Simulation summary

## Hf$_6$RhSn$_2$ (P-62m)
DFT (PBEsol) results
volume: 20.5 Å³/atom

## CoHf$_4$P (P4/mcc)
r2SCAN meta-GGA results
lattice constant a: 6.293 Å
lattice constant c: 5.369 Å
density: 12.56 g/cm³
mean distance to the nearest neighbour: 2.667 Å
shortest distance from Hf to its first shell of neighbours: 2.664 Å
longest distance from Hf to its first shell of neighbours: 3.435 Å

## Ga$_2$GeHf$_6$ (P4/mmm)
vdW-DF-cx results
remark: doubtful: it includes the strain energy of another functional's geometry
formation energy: 0.10 eV/atom

## CsSrBi (P4/nmm), at 1 GPa
r2SCAN meta-GGA results
mean electron effective mass: 0.20 m_e

## LaO$_4$Pt (P-1)
MS-PBEl results
remark: doubtful: it includes the strain energy of another functional's geometry
formation energy: -1.44 eV/atom

## AsSb (C2/m)
SevenNet-0 (machine-learned potential) results
volume: 27.3 Å³/atom
lab value: AsSb (R-3m): volume 25.35 Å³/atom (diffraction)

## FrRbK2Cl4 (P2/m), on the lattice of CsRbK2Cl4
r2SCAN meta-GGA results
onset of strong absorption (10 per μm): 6.356 eV
reflectance at 589 nm: 5.472 %
refractive index at 589 nm: 1.611
extinction coefficient at 589 nm: 0.000
refractive index at 193 nm: 1.970
extinction coefficient at 193 nm: 0.171

## WMo11 (Immm), +5.4% shear strain between [001] and [010]
r2SCAN meta-GGA results
density of states within about 0.4 eV of the Fermi level: 0.588 states/eV per atom
energy relative to the unstrained cell: 16.32 meV/atom
shear stress: 6.116 GPa

## Hf2MnNi3 (R-3m), spins tetrahedral
DFT (PBEsol) results
mean distance to the nearest neighbour: 2.560 Å

## AlAs$_8$Ga$_4$In$_3$ (Pm), (010) biaxial strain, ε$_∥$ = +2%, ε$_⊥$ = 0
WC results
calculated band gap: 0.00 eV

## BGaIn$_2$Sb$_4$ (I-42m)
PET-OMAD-S (machine-learned potential) results
remark: without LO-TO splitting
highest zone-center phonon frequency: 479 cm-1

## HfNi4Li (F-43m)
AM05 results
volume: 12.3 Å³/atom